First-principles data

rhombohedral BiNa<sub>2</sub>O<sub>6</sub>Ta in R3, #146, under biaxial strain of -0.8% in the (10-10) plane by DD-r2SCANH => theoretical lowest direct bandgap 3.679 eV
anti-Ruddlesden–Popper Ca4As2O in I4/mmm, on the lattice of Ca4P2O by PBEsol+D3(BJ) => theoretical lowest direct bandgap 1.344 eV
orthorhombic GaLiSSe in I2<sub>1</sub>2<sub>1</sub>2<sub>1</sub>, #24, under biaxial strain of +1.5% in the (001) plane by GW (G0W0@HSE06) => theoretical lowest direct bandgap 4.429 eV
tetragonal Ag<sub>2</sub>MgSnTe<sub>4</sub> in I-4, #82, uniaxial ε_[100] = +2.4%, ε<sub>⊥</sub> = 0 by PBE0 => theoretical lowest direct bandgap 1.669 eV
tetragonal As<sub>3</sub>B<sub>7</sub>N<sub>4</sub> in I-4m2, #119 by HSEsol => theoretical lowest direct bandgap 0.753 eV
Cs2Li4Br5Cl in I-42m, at 1 GPa by r2SCAN0 => theoretical lowest direct bandgap 7.129 eV
monoclinic Ag<sub>2</sub>CdSSe<sub>3</sub>Si in Cm, #8, +2% biaxial (001) strain at constant perpendicular cell length by hybrid DFT (HSE06) => theoretical lowest direct bandgap 1.472 eV, E<sub>strained</sub> − E<sub>unstrained</sub> 6.847 meV atom⁻¹, avg. in-plane stress (+ = tension) 2.094 GPa
Mg6SeTe5 in R3, +2% biaxial strain in the (10-10) plane by DFT (PBEsol) => theoretical lowest direct bandgap 2.004 eV
Ba3SrNb2O9 in P-3m1, +3% uniaxial strain along [11-20] by evGW0@r2SCAN => theoretical lowest direct bandgap 4.812 eV
rhombohedral ordered W<sub>0.5</sub>Mo<sub>0.5</sub>Te<sub>2</sub> in R3m, #160 by hybrid DFT (HSE06) => theoretical lowest direct bandgap 1.299 eV
Mg2Cd4TeSSe4 in C2/m by LC-ωPBE (remark: doubtful) => theoretical lowest direct bandgap 4.810 eV
cubic GaHfIrMg in F-43m, #216 by DFT (PBEsol) => theoretical lowest direct bandgap 1.155 eV
B3P2Sb in Imm2, +3.6% uniaxial strain along [100], other dimensions held by DD-RSH-CAM => theoretical lowest direct bandgap 1.424 eV
Na2ZnSiTe4 in I-4 by GW (G0W0@r2SCAN) => theoretical lowest direct bandgap 3.054 eV
monoclinic BiSc<sub>3</sub>SeTe<sub>5</sub> in Cm, #8, under biaxial strain of +1% in the (100) plane by hybrid DFT (HSE06) => theoretical lowest direct bandgap 1.380 eV
6H-cadmium iodide in P3m1, #156 by DD-r2SCANH => theoretical lowest direct bandgap 4.139 eV [experimental value: CdI2 (P63mc): smallest direct gap = 3.8 eV (at an unstated temperature, by optical reflectivity, on a single crystal)]
monoclinic Rb<sub>2</sub>SbTe<sub>4</sub>Y in P2/m, #10, in the K<sub>2</sub>YSbTe<sub>4</sub> lattice by LDA (VWN) => theoretical lowest direct bandgap 1.265 eV
rhombohedral S<sub>5</sub>SeSn<sub>3</sub> in R3, #146 by HSE06+D3(BJ) => theoretical lowest direct bandgap 2.218 eV, directionally averaged hole effective mass (harmonic mean) 0.736 m_0
orthorhombic ordered In<sub>0.8</sub>Al<sub>0.2</sub>P<sub>0.8</sub>As<sub>0.2</sub> in Imm2, #44 by MGGAC => theoretical lowest direct bandgap 1.955 eV
monoclinic I<sub>5</sub>LiSn<sub>2</sub> in C2, #5, uniaxial ε_[100] = +2%, ε<sub>⊥</sub> = 0 by mBEEF => theoretical lowest direct bandgap 1.786 eV
trigonal BeSe<sub>3</sub>Zn<sub>2</sub> in P3m1, #156 by GLLB-SC => theoretical lowest direct bandgap 3.086 eV
triclinic AgGeHgNaSSe<sub>3</sub> in P1, #1, +2% biaxial (010) strain at constant perpendicular cell length by DSH+SOC => theoretical lowest direct bandgap 1.500 eV
K5BrI4 in I4/mmm by hybrid DFT (HSE06) => theoretical lowest direct bandgap 4.908 eV
orthorhombic ordered In<sub>0.8</sub>Al<sub>0.2</sub>N in Imm2, #44, uniaxially strained by -1.2% along [010] by mTASK => theoretical lowest direct bandgap 0.854 eV
cinnabar-type mercury telluride, +2.4% shear, axes [11-20] and [0001] by hybrid DFT (HSE06) => theoretical lowest direct bandgap 1.443 eV, E<sub>strained</sub> − E<sub>unstrained</sub> 0.878 meV atom⁻¹, shear stress τ 0.317 GPa [experimental value: unstrained HgTe (zincblende, F-43m): band gap = 0.0 eV (298 K, zero-gap, direct)]
orthorhombic ordered Ga<sub>0.5</sub>Al<sub>0.5</sub>BSb<sub>2</sub> in Pmm2, #25, +3% biaxial (001) strain at constant perpendicular cell length by hybrid DFT (HSE06) => theoretical lowest direct bandgap 0.453 eV, E<sub>strained</sub> − E<sub>unstrained</sub> 21.07 meV atom⁻¹, avg. in-plane stress (+ = tension) 4.529 GPa
triclinic HInSe in P-1, #2 by HSE06+D3(BJ) => theoretical lowest direct bandgap 2.259 eV
orthorhombic ordered AlP<sub>0.25</sub>As<sub>0.75</sub> in Pmm2, #25 by DFT (r2SCAN) => theoretical lowest direct bandgap 1.762 eV
wolframite-type scandium tantalate, uniaxially strained by +2% along [100] by hybrid DFT (HSE06) => theoretical lowest direct bandgap 5.747 eV
monoclinic I<sub>6</sub>MgPb<sub>2</sub> in C2/m, #12, uniaxially strained by +1.5% along [010] by v2-sregTM => theoretical lowest direct bandgap 2.897 eV
orthorhombic Cd<sub>3</sub>S<sub>2</sub>Se in Cmc2<sub>1</sub>, #36 by hybrid DFT (HSE06) => theoretical lowest direct bandgap 1.975 eV
2H-molybdenum ditelluride in P6<sub>3</sub>/mmc, #194 by LDA (VWN) => theoretical lowest direct bandgap 0.992 eV [experimental value: smallest direct gap = 1.06 eV (roughly, as the A exciton's energy, at an unstated temperature, by spectroscopic ellipsometry, on exfoliated multilayer flakes)]